Simulation summary

* GeSiO4 [Cmmm], uniaxial [100] strain of +3%, laterally clamped: r²SCAN (remark: doubtful) strain energy 12.45 meV atom⁻¹
* Hf2LaKO6 [P4/mmm]: r²SCAN V/N 13.7 Å^3/atom
* MoWV2Si8 [Cmm2]: LDA ΔEf -0.52 eV per atom
* HfZrO4 [Pmmn], +0.5% uniaxial strain along [100]: AM05 (remark: doubtful) directionally averaged hole effective mass (harmonic mean) 1.143 mₑ
* 24R-SiC, -1% biaxial strain parallel to (0001): Tersoff (force field) V/N 10.2 Å^3/atom; vs experimental value: unstrained SiC (24-layer polytype, R3m): volume = 10.37 Å³/atom (diffraction)
* TaBiPb2O6 [P4/mmm], external pressure of 3 GPa: revTPSS density of states N(E) averaged over approximately EF ± 0.2 eV 0.177 states/eV per atom
* ScGe [Cmcm]: PBEsol density of states N(E) averaged over approximately EF ± 0.2 eV 0.518 states/eV per atom, Fermi velocity averaged over the Fermi surface 4.397 10⁵ m/s
* rock-salt MgO, +1.6% biaxial strain parallel to (001): PBEsol (remark: without LO-TO splitting) top zone-centre optical mode 429 cm^-1; vs experimental value: unstrained MgO (rocksalt, Fm-3m): highest zone-centre phonon = 396 cm⁻¹ (single crystal, 300 K, infrared spectroscopic ellipsometry)
* Al8CuAg3 [C222], -1.6% biaxial strain parallel to (001): r²SCAN (remark: doubtful) density of states N(E) averaged over approximately EF ± 0.4 eV 0.281 states/eV per atom, strain energy 4.884 meV atom⁻¹
* HfTeSe [P3m1]: optB88-vdW ΔEf -1.15 eV per atom
* GeSi2N4 [P21/m]: mBJ calculated Eg (direct) 4.912 eV
* FePt [R-3m]: r²SCAN (remark: not the ground state) density of states N(E) averaged over approximately EF ± 0.4 eV 0.853 states/eV per atom, maximum atom-resolved spin moment 3.017 Bohr magnetons; vs experimental value: FePt (CuAuI type, P4/mmm): ordered moment = 2.8 μB (for Fe, 300 K, atomically ordered)
* 15R-ZnS [R3m], relaxed from R3m polymorph 2: PW91 (remark: doubtful: it includes the strain energy of another functional's geometry) E − E(R3m, form 1) 0.82 meV atom⁻¹
* ZnMgO2 [P3m1], -0.8% biaxial strain parallel to (0001): PBE cell parameter a 3.272 angstrom, unit-cell edge length c 15.77 angstrom, mass per unit volume 4.146 g/cm3, mean NN distance 1.989 angstrom, minimum first-shell coordination distance d_min of Zn 1.997 angstrom, longest center-to-vertex distance in the Zn coordination polyhedron 2.014 angstrom
* CuSe [P4/nmm]: PET-MAD-S 1.6 (machine-learned potential) (remark: doubtful: it includes the strain energy of another functional's geometry) ΔEf -0.12 eV per atom; vs experimental value: CuSe (P63/mmc): formation enthalpy = -33.5 kJ/mol (powder, 298.15 K, EMF)
* WSSe [P-6m2]: PBE+D3(BJ) (remark: doubtful) average high-frequency dielectric constant 12.55, long-wavelength index of refraction (isotropic average) 3.542
* Hg2SSe [Amm2]: rVV10 V/N 24.8 Å^3/atom
* Ge3C [P3m1], +1.6% biaxial strain parallel to (0001): LDA (remark: doubtful) Fermi velocity averaged over the Fermi surface 4.163 10⁵ m/s
* TaNb2Mo3Co7 [R3m]: PBE (remark: doubtful: it includes the strain energy of another functional's geometry) ΔEf -0.11 eV per atom
* DyFe5GaAl6 [Imm2]: PBE V/N 14.4 Å^3/atom
* AlGaN2 [P3m1], -0.5% biaxial strain parallel to (0001): revTPSS (remark: doubtful: it includes the strain energy of another functional's geometry) strain energy 1.864 meV atom⁻¹
* MgRuSb2 [R3m]: PET-OMat-S (machine-learned potential) (remark: doubtful: it relaxed to a cell whose proportions differ from the given one's by over 8%) ΔEf 0.29 eV per atom
* MoV3 [Fm-3m]: SevenNet-0 (machine-learned potential) V/N 14.0 Å^3/atom
* WGa2B2 [Imm2], on the lattice of CrGa2B2: PBE calculated Eg 0.00 eV